[PBE] trigonal Ru-Ag-Co compound RuAg2Co3 (P3m1): DOS within ~0.2 eV of EF = 0.965 states/eV per atom, spin polarization P close to the Fermi level = -32.87 %, highest spin moment of any atom = 1.726 μ_B
[PBEsol] orthorhombic sodium strontium tantalum oxide NaSrTa2O6 (Cmmm), -1% biaxial strain in the (001) plane: DOS within ~0.2 eV of EF = 0.169 states/eV per atom, strain energy per atom = 2.303 meV/atom, ⟨σ∥⟩ (tension positive) = -3.053 GPa
[revPBE] cubic scandium aluminum carbide Sc3AlC (Pm-3m), on the lattice of Ti3AlC (remark: doubtful): DOS within ~0.2 eV of EF = 0.219 states/eV per atom
[PBE] tetragonal Cu-Pt compound CuPt (P4/mmm), +0.75% shear strain between [100] and [001]: DOS within ~0.2 eV of EF = 0.916 states/eV per atom, strain energy per atom = 0.206 meV/atom, shear stress = 0.640 GPa
[LDA] body-centered cubic elemental silver: DOS within ~0.2 eV of EF = 0.271 states/eV per atom, average Fermi velocity = 13.95 10⁵ m/s
[BLYP] FeCoPd2 (Fm-3m): DOS within ~0.2 eV of EF = 1.521 states/eV per atom, average Fermi velocity = 2.214 10⁵ m/s, spin polarization P close to the Fermi level = -86.36 %, highest spin moment of any atom = 3.105 μ_B
[PBE] tetragonal hafnium cobalt nickel silicide HfCoNiSi2 (I-4m2), -0.75% biaxial strain in the (100) plane: DOS within ~0.2 eV of EF = 0.529 states/eV per atom, spin polarization P close to the Fermi level = 5.11 %, highest spin moment of any atom = 0.566 μ_B
[PBE] tetragonal ordered Si1.5Ge0.5C (I-4m2): DOS within ~0.2 eV of EF = 0.154 states/eV per atom
[PBE] ZrW2Mo (P2/m), at 10 GPa: DOS within ~0.2 eV of EF = 0.726 states/eV per atom, average Fermi velocity = 5.286 10⁵ m/s
[LDA] molybdenum tin selenide MoSnSe4, nanosheet: DOS within ~0.2 eV of EF = 0.566 states/eV per atom
[PBE] orthorhombic Sc2ZrAs2Se2 (Pmmm), +2% biaxial strain in the (001) plane: DOS within ~0.2 eV of EF = 0.384 states/eV per atom
[PBEsol] cubic tin (Fm-3m), -2.4% uniaxial strain along [111]: DOS within ~0.2 eV of EF = 0.528 states/eV per atom, average Fermi velocity = 14.96 10⁵ m/s
[r²SCAN] CoPbH3 (Cmcm), at 1 GPa: DOS within ~0.2 eV of EF = 0.441 states/eV per atom
[PBEsol] rhombohedral iron platinum silicide FePt3Si4 (R3), on the lattice of FeCo3Si4: DOS within ~0.2 eV of EF = 0.317 states/eV per atom
[PBEsol] Ni2GaBi (Pmn21), -1.5% uniaxial strain along [001]: DOS within ~0.2 eV of EF = 0.610 states/eV per atom
[r²SCAN] cubic potassium silver cobalt fluoride K2AgCoF6 (Fm-3m) (remark: doubtful: the average over energy may be far from the value at the Fermi level itself, and can even change the other way): DOS within ~0.2 eV of EF = 0.993 states/eV per atom
[LDA] rhombohedral titanium chromium carbide TiCrC2 (R-3m), +1% biaxial strain in the (0001) plane: DOS within ~0.2 eV of EF = 0.534 states/eV per atom, average Fermi velocity = 2.725 10⁵ m/s
[rev-vdW-DF2] orthorhombic Pd-Au-Sn compound PdAuSn8 (C222), -2.25% biaxial strain in the (001) plane, other dimensions held: DOS within ~0.2 eV of EF = 0.374 states/eV per atom
[r²SCAN] Zr2InC MAX phase (remark: doubtful: the average over energy may be far from the value at the Fermi level itself, and can even change the other way): DOS within ~0.2 eV of EF = 0.264 states/eV per atom
[LDA] tetragonal bismuth thallium aluminum oxide Bi2TlAlO6 (P4/mmm) (remark: doubtful): DOS within ~0.2 eV of EF = 0.096 states/eV per atom
[TPSS] NbPtSe2Te2 (Pm): DOS within ~0.2 eV of EF = 0.611 states/eV per atom
[PBEsol] orthorhombic W-Pt-Pd compound WPtPd (Imm2), -1.2% biaxial strain in the (001) plane: DOS within ~0.2 eV of EF = 0.558 states/eV per atom, average Fermi velocity = 5.139 10⁵ m/s, strain energy per atom = 7.957 meV/atom, ⟨σ∥⟩ (tension positive) = -7.324 GPa
[MS2] α-iron: DOS within ~0.2 eV of EF = 0.805 states/eV per atom, average Fermi velocity = 4.842 10⁵ m/s, spin polarization P close to the Fermi level = 43.68 %, highest spin moment of any atom = 2.095 μ_B [measured: ordered moment 2.2 μB (for Fe, neutron scattering)]
[PBE] AlInSeTe2, sheet: DOS within ~0.2 eV of EF = 0.285 states/eV per atom